First-principles data

formula, space group, case, lab value, method, result
tellurium disulfide (TeS2), P-3m1, no spin, -, r2SCAN+rVV10, computed Eg (direct) 0.54 eV
Hf2O5Pd, P-1, no spin, -, DFT-r2SCAN, computed Eg (direct) 1.54 eV
BeF4O3Te2, Pmn21, -, -, HSE06+D3, computed Eg (direct) 5.69 eV; density 4.63 g/cm^3; energy above the convex hull of competing phases 24 meV atom⁻¹
Be6C5Mo2, R-3m, -, -, DFT-HSE06, computed Eg (direct) 0.42 eV
Nb2S2Se, C2/c, -, -, r2SCAN+rVV10, computed Eg (direct) 0.43 eV
CdHgMg2Te4, I-4, -, -, DFT-HSE06, computed Eg (direct) 1.99 eV
O5Pb3Zr, P21/m, -, -, r2SCAN+rVV10, computed Eg (direct) 2.73 eV
AlGaSTe, R3m, -, -, r2SCAN+rVV10, computed Eg (direct) 1.30 eV
SiTe4Zr, Cmc21, -, -, DFT-HSE06, computed Eg (direct) 0.88 eV
iron vanadate-II, -, -, "FeVO4 (P-1): optical gap = 2.1 eV, density = 3.68 g/cm³", DFT-HSE06, computed Eg (direct) 3.40 eV; density 3.96 g/cm^3; energy above the convex hull of competing phases 23 meV atom⁻¹
CuGa2N5Si2, P21, -, -, DFT-r2SCAN, computed Eg (direct) 1.96 eV
NbO4Si, I41/amd, -, -, DFT-r2SCAN, computed Eg (direct) 1.21 eV
BaO6SrTc2, P4/mmm, -, -, DFT-HSE06, computed Eg (direct) 2.86 eV; density 6.78 g/cm^3; energy above the convex hull of competing phases 6 meV atom⁻¹
GeSe6Y2Zr, P-1, -, -, HSE06+D3, computed Eg (direct) 1.08 eV; density 5.80 g/cm^3
LiMg2Si4N7, P21, -, -, DFT-HSE06, computed Eg (direct) 6.37 eV; energy above the convex hull of competing phases 8 meV atom⁻¹
alpha-AgF2, Pbca, -, "band gap = 2.2 eV (alpha-AgF2, ceramic, spectroscopic ellipsometry)", DFT-HSE06, computed Eg (direct) 2.67 eV
spinel cobalt ferrite, Fd-3m, -, -, r2SCAN+U, computed Eg (direct) 1.78 eV
YBiFeMoO7, Cc, -, -, DFT-HSE06, computed Eg (direct) 1.44 eV
BaFe3LaO7, P21, -, -, r2SCAN+U, computed Eg (direct) 3.13 eV
Cd2Fe2S10Zn5, P-4, -, -, DFT-HSE06, computed Eg (direct) 1.95 eV
Na2Se3Sn2, C2/c, -, -, DFT-HSE06, computed Eg (direct) 2.01 eV; computed electronic band gap Eg with SOC included 1.80 eV
B3LuO6, Pca21, -, -, DFT-HSE06, computed Eg (direct) 7.42 eV
CuTaO3, C2/m, -, "CuTaO3 (R-3c): band gap = 2.23 eV (powder, diffuse reflectance)", DFT-HSE06, computed Eg (direct) 2.98 eV
CmSI, Pmmn, -, -, DFT-HSE06, computed Eg (direct) 3.45 eV